We ran PET-MAD-S 1.6 (machine-learned potential) on Zr2TiZn3 (P4/mmm) and found that its cell volume per atom is 17.3 Å³/atom. When Li2YO6I (R-3) is calculated with DFT (PBEsol), the cell volume per atom is 11.5 Å³/atom. We ran HSE06+D3 on Hf4Te3SeH4I4 (R3m) and found that its cell volume per atom is 22.0 Å³/atom. We ran PET-OMat-S (machine-learned potential) on ordered RbNa0.5Li0.5Te (P-4m2) and found that its cell volume per atom is 35.9 Å³/atom. When ScCo4Sn2Ge4 (I-42m) is calculated with r2SCAN+rVV10, the cell volume per atom is 15.7 Å³/atom. We ran r2SCAN meta-GGA on LaYRu2Pb2Si2 (P-1) and found that its cell volume per atom is 21.7 Å³/atom. When Ti4AuZnC2 (P-6m2) is calculated with r2SCAN meta-GGA, the cell volume per atom is 13.8 Å³/atom. We ran r2SCAN meta-GGA on orthorhombic EuCoO3 (remark: doubtful) and found that its cell volume per atom is 10.8 Å³/atom. When KNi2TeSe (Cmcm) is calculated with HISS, the cell volume per atom is 21.9 Å³/atom. We ran MACE-MPA-0 (machine-learned potential) on ordered In0.75Ga0.25P0.25Sb0.75 (R3m) and found that its cell volume per atom is 32.0 Å³/atom. We ran r2SCAN meta-GGA on yttrium zirconate (C2/m) and found that its cell volume per atom is 16.3 Å³/atom. We ran r2SCAN meta-GGA on KNi2Sb2P2 (Immm) and found that its cell volume per atom is 22.3 Å³/atom. We ran MEAM (force field) on W7Ni6 (R-3m) and found that its cell volume per atom is 13.1 Å³/atom. We ran r2SCAN+rVV10 on CaCu3Ge4O12 (Im-3) and found that its cell volume per atom is 9.3 Å³/atom. We ran PET-OMat-S (machine-learned potential) on MgPb5Cu4In4 (C2/m) and found that its cell volume per atom is 24.2 Å³/atom. When wolframite-type MgMoO4 (P2/c) is calculated with r2SCAN meta-GGA, the cell volume per atom is 10.9 Å³/atom. When MgMoO4 (C2/m) is measured, the volume is 13.23 Å³/atom (293 K, diffraction). We ran DFT (PBEsol) on WCo3Al2 (P4/mmm) and found that its cell volume per atom is 11.7 Å³/atom. We ran r2SCAN meta-GGA on Cu2Ge3O8 (C2/m) (remark: not the ground state) and found that its cell volume per atom is 10.3 Å³/atom. When HfSe2I2 (P-1) is calculated with BEEF-vdW, the cell volume per atom is 35.3 Å³/atom. We ran HSE06+D3 on LaScH2I4 (C2/m) and found that its cell volume per atom is 27.3 Å³/atom. When K2RuBr6 (C2/m) is calculated with HSE06 hybrid DFT, the cell volume per atom is 32.3 Å³/atom. When CdSn5O6 (Pm) is calculated with r2SCAN+D3(BJ), the cell volume per atom is 17.0 Å³/atom. When HfRuSi (Pnma) is calculated with r2SCAN meta-GGA, the cell volume per atom is 15.7 Å³/atom. We ran r2SCAN meta-GGA on RuCu2Al3 (P4/mmm) and found that its cell volume per atom is 13.1 Å³/atom. When gallium arsenide (P42/mnm) is calculated with PET-OMat-S+D3(BJ) (machine-learned potential), the cell volume per atom is 24.3 Å³/atom. Experiment gives GaAs (F-43m) a volume of 22.59 Å³/atom (diffraction). When SrRhZn (Pnma) is calculated with DFT (PBEsol), the cell volume per atom is 20.5 Å³/atom. When Al5In3Sb4As4 (Cm) is calculated with HISS+SOC, the cell volume per atom is 28.3 Å³/atom. We ran HSE06 hybrid DFT on K2PdH3Br (Amm2) and found that its cell volume per atom is 19.9 Å³/atom. We ran HSE06 hybrid DFT on Cu2GeSe3 (Cmc21) and found that its cell volume per atom is 21.9 Å³/atom. Experiment gives Cu2GeSe3 (Cc) a volume of 21.48 Å³/atom (293 K, diffraction). When ZrCoZn (P-62m) is calculated with r2SCAN meta-GGA (remark: doubtful: the cells may be in different spin or electronic states, so their differences needn't come from the stated change), the cell volume per atom is 15.2 Å³/atom. We ran PET-MAD-S 1.6 (machine-learned potential) on Cd2Hg3S2Se3 (Cm) and found that its cell volume per atom is 27.9 Å³/atom. We ran PET-OMAD-S+D3(BJ) (machine-learned potential) on Al4SeS3Te2 (Cm) and found that its cell volume per atom is 24.1 Å³/atom.